GeSiO₄ (P-3m1)
functional: HSE06
computed band gap: 5.6 eV

rhombohedral Al4C3 (R-3m), +3% biaxial strain in the (0001) plane
functional: HSE06
computed band gap: 2.1 eV
experiment: unstrained Al4C3 (R-3m): band gap = 2.0 eV (approximate value)

tetragonal SnSrO₃
functional: optB88-vdW
computed band gap: 2.0 eV
experiment: SnSrO3 (Pnma): band gap = 3.88 eV (powder, optical absorption edge)

AlGaN₂ (P3m1)
functional: GW (G0W0@PBE)
computed band gap: 4.0 eV